1. InTaF₆ (R3̄m): evGW@r2SCAN calculated band gap E_g 8.64 eV
2. MgSnBr₆ (R3̄), -3% biaxial strain in the (0001) plane: GW (G₀W₀@HSE06) calculated band gap E_g 3.22 eV
3. SrHfAu₂ (P4/mmm), on the lattice of SrHfPd2: HISS calculated band gap E_g 0.00 eV
4. Y₂Ag₂TeSSe₂ (Cm): HSE calculated band gap E_g 1.59 eV
5. LaYAgAl (P4mm): HSE calculated band gap E_g 0.00 eV
6. Y₂In₃Ga₃N₈ (P3m1): SCAN calculated band gap E_g 0.83 eV
7. ZrPt2S2Te4 (P3m1): optPBE-vdW calculated band gap E_g 0.00 eV
8. PtGe₂ (Pnnm), +2% biaxial strain in the (001) plane: LDA calculated band gap E_g 0.00 eV; vs measured: unstrained PtGe2 (Pnnm): band gap 0 eV (metallic, no gap)
9. Nb₄InSiC₂ (P6̄m2), on the lattice of Nb4InGaC2: HSE calculated band gap E_g 0.00 eV
10. LaInOTe₂ (Pca2₁), on the lattice of LaGaOTe2: HSE calculated band gap E_g 0.82 eV
11. Ag₃AsO₄ (P4̄3n), +2% biaxial strain in the (001) plane: M06-SX calculated band gap E_g 1.53 eV; vs measured: unstrained Ag3AsO4 (P-43n): band gap 1.55 eV (powder, diffuse reflectance)
12. NiTe (R3̄m), +2% uniaxial strain along [1-100]: HSE12s+SOC calculated band gap E_g 0.00 eV
13. La₄CuIn₃ (Pmm2), +1% uniaxial strain along [010]: HISS+SOC calculated band gap E_g 0.00 eV
14. NaLiMgTe2 (P3m1): HSE calculated band gap E_g 2.74 eV
15. ordered GaP₀.₄As₀.₆ (I4̄m2): PBE0 calculated band gap E_g 2.44 eV; vs measured: GaP0.4As0.6 (alloy, F-43m): band gap 1.91 eV (300 K)
16. Mg2NF (I41/amd), +2% biaxial strain in the (110) plane, other dimensions held: HSE06@PBE calculated band gap E_g 3.29 eV